Within DFT-PBE, Cs2Na2O5Sb2 (space group #8) (-1% biaxial strain parallel to (010)) is found to have a calculated smallest direct gap of 2.875 eV.
Within DFT-PBE, Al2Ga2InN5 (space group #160) (-2% biaxial strain parallel to (0001)) is found to have a volume of 9.7 Å³/atom.
In experiments on unstrained GaN (hexagonal, P63mc), the electronic permittivity is 5.35 (298 K). In experiments on unstrained GaN (wurtzite, P63mc), the refractive index is 2.4 (at 555 nm, 300 K). GaN (gallium mononitride) (+0.75% biaxial strain parallel to (0001)) was studied in DFT-PBE, where its lowest optical phonon at the zone centre (negative if imaginary) equals 136.9 cm⁻¹, its mean electronic relative permittivity equals 6.086 and its long-wavelength refractive index (mean over directions) equals 2.467.
CdHgS3Zn (space group #156) was studied in GW (G₀W₀@LDA), where its calculated band gap equals 1.15 eV.
Within DFT-PBEsol, O2PbSeZr (space group #123) (2.5 GPa) is found to have a lattice constant a of 4.120 Å, a lattice constant c of 5.356 Å, a density of 7.477 g/cm³, a mean distance to the nearest neighbour of 2.354 Å, a shortest distance from Se to its first shell of neighbours of 2.678 Å and a longest distance from Se to its first shell of neighbours of 2.913 Å.
BaLa2O6Zr (space group #14) (under uniaxial strain of -3% in the [010] direction) was studied in DFT-PBEsol, where its volume equals 16.8 Å³/atom.
Within DFT-PBEsol, Ti2NbN3 (space group P-3m1) (+1.6% biaxial strain in the (0001) plane) is found to have a density of states within about 0.2 eV of the Fermi level of 0.440 states/eV per atom, an energy relative to the unstrained cell of 7.832 meV/atom and a mean in-plane stress, positive in tension of 8.031 GPa.
Within DFT-r2SCAN, K2WO4 (potassium orthotungstate) (space group #12) is found to have a hole mass (harmonic mean over directions) of 3.052 m_e.
CoNiSi4 (space group P4/mmm) (+2% biaxial strain in the (001) plane) was studied in PET-MAD-S 1.6 (machine-learned potential), where its energy relative to the unstrained cell equals 7.258 meV/atom and its mean in-plane stress, positive in tension equals 4.576 GPa.
Within DFT-PBE, AlCo2Mo (space group #123) (cell parameters taken from TiCo2Al) is found to have a net moment of 0.72 μB/atom.
GaGdGe (space group #187) was studied in DFT-PBE, where its energy of formation equals -0.63 eV/atom.
Experiment gives unstrained SnSb (phase not stated) a band gap of 0 eV (a metal, no gap). SnSb (space group P4/mmm) (+1.5% uniaxial strain along [110], other dimensions held) was studied in WC, where its calculated band gap equals 0.00 eV.
As measured, HfO2 (P21/c) has a volume of 11.53 Å³/atom (diffraction). Within DFT-PBE, rutile HfO2 (space group P42/mnm) is found to have a volume of 12.5 Å³/atom.
N2NbTi (space group #10) was studied in DFT (LDA), where its lattice constant a equals 5.261 Å, its lattice constant b equals 3.005 Å, its lattice constant c equals 7.380 Å, its density equals 7.207 g/cm³, its mean distance to the nearest neighbour equals 2.107 Å and its β of the conventional cell equals 90.51 °.
Within DFT-PBE, MgS2Se2Zn3 (space group #156) (under uniaxial strain of -0.75% in the [0001] direction) is found to have a volume of 22.5 Å³/atom.
Within HSE06@PBE, Mg2STe (space group #123) (4 GPa) is found to have a calculated smallest direct gap of 2.128 eV.
Experimentally, unstrained BaSnO3 (perovskite, Pm-3m) has a band gap of 3.1 eV. Within vdW-DF2, cubic barium metastannate (space group #221) (under uniaxial strain of +1% in the [111] direction) is found to have a calculated band gap of 0.00 eV.
Se2TaTe2Zr (space group #187) was studied in rev-vdW-DF2, where its energy of formation equals -0.72 eV/atom.
HfN4NbTa2 (space group #187) was studied in DFT-PBEsol, where its calculated band gap equals 0.00 eV.
Within DFT-r2SCAN, Al2LaO6Y (space group #123) (+1.5% shear deformation between [110] and [001]) is found to have a hole mass (harmonic mean over directions) of 0.861 m_e, an energy relative to the unstrained cell of 1.201 meV/atom and a shear stress of 2.455 GPa.
C2NbTa (space group #166) was studied in DFT-r2SCAN, where its density of states within about 0.2 eV of the Fermi level equals 0.331 states/eV per atom and its mean Fermi velocity equals 7.668 10⁵ m/s.
Within r²SCAN+rVV10, AlAsBN (space group #160) (2 GPa) is found to have a density of states within about 0.2 eV of the Fermi level of 0.141 states/eV per atom.
Within MACE-MPA-0 (machine-learned potential), BaHfO2 (space group #160) is found to have a lowest optical phonon at the zone centre (negative if imaginary) of -27.66 cm⁻¹.
Hf2N4WZr (space group #156) (5 GPa) was studied in DFT-PBEsol, where its density of states within about 0.2 eV of the Fermi level equals 0.384 states/eV per atom.